Relaxed structures from a DFT study of GaP (F-43m) with C on 6.25% of the Ga sites (1.5×10²¹ cm⁻³); periodic array of neutral dopants, at the undoped r2SCAN lattice

They can include metastable forms, forms that only their symmetry keeps from distorting, and reference structures, such as a clean host or a free molecule. Many lattices were held, and may come from another functional.

A doped cell (Ga15CP16), relaxed in r2SCAN on the undoped crystal's lattice:
{"group": "I-43m", "cell": {"a": 10.904}, "sites": [["C", "2a", 0, 0, 0], ["Ga", "6b", 0, 0, 0.5], ["Ga", "24g", 0.0025, 0.2441, 0.7559], ["P", "8c", 0.1077, 0.1077, 0.1077], ["P", "24g", 0.1238, 0.3721, 0.3721]]}
